{"formula": "KBi2NbS6", "sg": "#12", "xc": "HSE06", "calculated band gap [eV]": 1.31}
{"formula": "Re3ZrS4Te4", "sg": "#160", "xc": "HSE06", "calculated band gap [eV]": 0.00}
{"formula": "SrCu2O2", "sg": "I41/amd", "case": "+2% biaxial strain in the (100) plane", "xc": "LDA", "remark": "doubtful: the result may owe much to the strain of another method's geometry", "calculated band gap [eV]": 1.68, "experiment": "unstrained SrCu2O2 (I41/amd): band gap = 3.34 eV (polycrystal, spectroscopic ellipsometry)"}
{"formula": "Nb3MoRu2", "sg": "P4/mmm", "case": "+1.5% uniaxial strain along [001]", "xc": "HSE06", "calculated band gap [eV]": 0.00}
{"formula": "Tl2MnSiS4", "sg": "#121", "case": "with the lattice vectors of Tl2MnSiSe4", "xc": "PBEsol", "calculated band gap [eV]": 0.40}
{"formula": "Ti2Si2O7", "sg": "C2/m", "case": "on the lattice of Sc2Si2O7", "xc": "vdW-DF-cx", "calculated band gap [eV]": 0.00}
{"formula": "Tl2Li2SeTe", "sg": "P4mm", "xc": "PBEsol", "calculated band gap [eV]": 0.65}
{"formula": "Ca2CuO3", "sg": "#71", "case": "at p = 15 GPa", "xc": "PBEsol+U", "calculated band gap [eV]": 0.00, "experiment": "Ca2CuO3 (Immm) at ambient pressure: band gap = 1.7 eV (electron spectroscopy)"}
{"formula": "SnTa2Te5Se", "sg": "#8", "xc": "optB88-vdW", "calculated band gap [eV]": 0.00}
{"formula": "Nb2MnPd9", "sg": "#123", "xc": "PBEsol+DMFT", "calculated band gap [eV]": 0.00}
{"formula": "Ag2GeS3", "sg": "#1", "xc": "HSE06", "calculated band gap [eV]": 0.00, "experiment": "Ag2GeS3 (Cmc21): band gap = 1.98 eV (optical absorption edge)"}
{"formula": "InAl2C", "sg": "#194", "case": "at p = 6 GPa", "xc": "r2SCAN", "calculated band gap [eV]": 0.00}
{"formula": "CdGa4As4Se", "sg": "#160", "case": "under uniaxial strain of +3% in the [11-20] direction, other dimensions fixed", "xc": "HSE06", "calculated band gap [eV]": 0.89}
{"formula": "Ta6O", "sg": "C2/m", "case": "at 6 GPa", "xc": "PBEsol", "calculated band gap [eV]": 0.00}
{"formula": "Sc2Ti2O7", "sg": "#227", "xc": "r2SCAN", "calculated band gap [eV]": 2.81}
{"formula": "NiGe", "sg": "#12", "case": "+1% (001) biaxial strain", "xc": "BEEF-vdW", "calculated band gap [eV]": 0.00}
{"formula": "TiSnPtS6", "sg": "#163", "xc": "GLLB-SC", "calculated band gap [eV]": 1.36}
{"formula": "Pd4Ag2AlZn", "sg": "P4/mmm", "xc": "r2SCAN", "calculated band gap [eV]": 0.00}
{"formula": "Ti2RhNi8", "sg": "#12", "xc": "r2SCAN", "calculated band gap [eV]": 0.00}
{"formula": "Sr2ZnPAs", "sg": "#36", "case": "at p = 4 GPa", "xc": "HSE12", "calculated band gap [eV]": 1.58}
{"formula": "Tl2NiSnTe4", "sg": "#121", "xc": "PBEsol", "remark": "doubtful: it relaxed to a cell whose proportions differ from the given one's by over 8%", "calculated band gap [eV]": 0.00}
{"formula": "C6H9BrN2Se2", "sg": "#15", "xc": "r²SCAN+D3(BJ)", "remark": "doubtful: the cell isn't fully relaxed", "calculated band gap [eV]": 2.52}
{"formula": "SrPdNiAl5", "sg": "Imm2", "xc": "LDA", "calculated band gap [eV]": 0.00}
{"formula": "ScTi4Al5", "sg": "P4/mmm", "case": "on the lattice of ScTi4In5", "xc": "PBEsol", "calculated band gap [eV]": 0.00}